DFT results

crystal; symmetry; case; observed; functional; theoretical VBM–CBM gap [eV]
SnC2Si9; P3; +1% biaxial strain in the (0001) plane; -; GFN1-xTB (tight binding); 0.69
MnPtGeSi; P2_1; -; -; GGA-PBE; 0.00
NaAsSeTe; R3m; in the unit cell of NaSbSeTe; -; GGA-PBE; 0.53
CsCl-type ruthenium monosilicide; -; +2% biaxial strain parallel to (001); unstrained RuSi (P213): band gap = 0.31 eV (activated resistivity); RPBE; 0.00